Calculated properties

compound & space group & theory & shear modulus [GPa] & Young's modulus [GPa] & measured \\
\hline
Sc3CsO5 & Pnma & r2SCAN & 49 & 126 & - \\
rhombohedral erbium oxide fluoride & - & r2SCAN & 76 & 196 & - \\
NbThC2 & Pnma & PBEsol & 113 & 288 & - \\
Mo3PtN & Pm-3m & r2SCAN & 159 & 406 & - \\
Cd3HgTeS3 & Cm & r2SCAN+rVV10 & 15 & 40 & - \\
SmPS4 & I41/acd & r2SCAN & 23 & 59 & - \\
Si2AsH4 & R-3 & r2SCAN & 3 & 7 & - \\
Pt6Si5 & P21/m & r2SCAN & 78 & 206 & - \\
Mo3Hf13N16 & P3m1 & r2SCAN & 167 & 418 & - \\
Ga2Ba5 & Ibam & PBEsol & 10 & 25 & - \\
Fe2C & Pnnm & r2SCAN & 107 & 279 & - \\
ordered Ga0.25Al0.75N & I-42m & r2SCAN & 127 & 316 & - \\
SrRuO3 & P321 & r2SCAN & 38 & 101 & SrRuO3 (Pnma): shear modulus 60.1 GPa (sound velocities), Young's modulus 161 GPa (sound velocities) \\
Ta7TlTe2 & P4/mmm & r2SCAN+rVV10 & 18.4 & 50.6 & - \\
Ca3SnTe4 & I4/mmm & r2SCAN+rVV10 & 26 & 65 & - \\
Nb4AlLaSr3SiO14 & P21 & r2SCAN & 49 & 130 & - \\